Si6C5Ge in #8 ([100], [010] shear strain component = +4.5%) was studied in PBE+D3, where its N(E) within ~0.4 eV of EF equals 0.084 states/eV per atom.

WMoSe6 in #51 was studied in PBE+D3(BJ), where its atomic volume equals 32.1 Å³/atom.

Within GGA-PBEsol, MgZnHgTe3 in #44 (ε_biax = +2% in the (001) plane) is found to have a direction-averaged hole mass mh (harmonic mean) of 0.179 m0, an elastic strain energy of 3.275 meV/atom and a direction-averaged in-plane stress σip (positive for tension) of 0.840 GPa.

orthorhombic MgGeN2 in Pna21 was studied in optB88-vdW, where its calculated minimum direct band gap equals 2.572 eV. Experiment gives MgGeN2 (Pna21) a band gap of 4.28 eV (film, optical transmittance).

Within LDA, ZnAl2SiO6 in #87 (remark: doubtful) is found to have a direction-averaged hole mass mh (harmonic mean) of 1.792 m0.

Within GGA-PBEsol, NiTeSe in #156 (+2% strain along the [0001] axis, no transverse cell relaxation) is found to have a N(E) within ~0.2 eV of EF of 0.491 states/eV per atom, a ⟨vF⟩ of 5.420 10⁵ m/s, an elastic strain energy of 1.833 meV/atom and a stress along the uniaxial loading direction (positive for tension) of 1.510 GPa.

Hf3ZrO8 in #38 (ε_biax = +1.6% in the (100) plane) was studied in r²SCAN, where its calculated minimum direct band gap equals 5.000 eV.

Within AM05, Hf2S in P63/mmc (+1% biaxial strain in the (11-20) plane) is found to have a N(E) within ~0.2 eV of EF of 0.476 states/eV per atom.